- Ga2AlP2Sb (space group P3m1, No. 156), at 6 gigapascals: r²SCAN minimum optical phonon frequency ω_min at the Γ point (imaginary modes negative) 49.46 1/cm, mean κ_lat (T = 300 K) 24.26 W/(m K), κL perpendicular to c at room temperature 28.66 W/(m K), lattice thermal conductivity in the c direction at room temperature 15.48 W/(m K), average lattice thermal conductivity of the isotopically pure crystal at room temperature 24.77 W/(m K)
- AgCdInS3 (silver cadmium indium sulfide) (space group Cm, No. 8): SCAN+rVV10 calculated bandgap 0.5 eV
- InGaAlBAs4 (space group I-4, No. 82): PET-OMAD-S (machine-learned potential) bulk modulus K 74 GPa
- AgCNS (space group R3m, No. 160), +1.5% uniaxial strain parallel to [1-100]: HSE calculated lowest direct bandgap 3.778 eV
- ScBiS (scandium bismuth sulfide) (space group P4/nmm, No. 129): PBEsol+SOC mean density of states in a window of roughly ±0.2 eV centred on EF 0.165 states/eV per atom
- χ-WCo3, -2% uniaxial strain parallel to [0001]: EAM (force field) minimum optical phonon frequency ω_min at the Γ point (imaginary modes negative) -93.87 1/cm
- MgLa2TiO6 (magnesium lanthanum titanium oxide) (space group R-3, No. 148): B3LYP calculated lowest direct bandgap 5.262 eV
- AlGa2PAs2 (space group I-4m2, No. 119), +2% uniaxial strain parallel to [100]: SevenNet-l3i5 (machine-learned potential) strain energy per atom 2.525 meV/atom, axial stress under uniaxial loading (tensile positive) 1.803 GPa
- SrSnS2 (strontium tin sulfide) (space group R-3m, No. 166): HSE volume per atom 26 Å^3/atom
- PtNbSe4 (space group P2/m): LDA calculated bandgap 0.0 eV
- Ge3Se (space group Cmcm, No. 63): r²SCAN volume per atom 21 Å^3/atom
- cubic cesium cadmium chloride, (001) biaxial strain, ε = +3%: BLYP volume per atom 33 Å^3/atom [experiment: unstrained CsCdCl3 (Pm-3m): volume = 28.12 Å³/atom (diffraction)]
- Bi5SbWO12 (space group P1, No. 1), (010) biaxial strain, ε = +1.5%: CHGNet 0.3.0 (machine-learned potential) strain energy per atom 1.638 meV/atom, mean in-plane stress σ∥ (positive = tensile) 1.230 GPa
- SrPtSb (strontium platinum antimonide) (space group P63/mmc, No. 194): HSE (remark: doubtful: it includes the strain energy of another functional's geometry) formation energy -1.1 eV atom⁻¹
- intermetallic TiHfNi (space group Fmmm, No. 69), in the unit cell of TiTaNi: AM05 mean density of states in a window of roughly ±0.2 eV centred on EF 1.104 states/eV per atom
- GeH3Cl (space group Cmc21): HSE06+D3 calculated bandgap 6.1 eV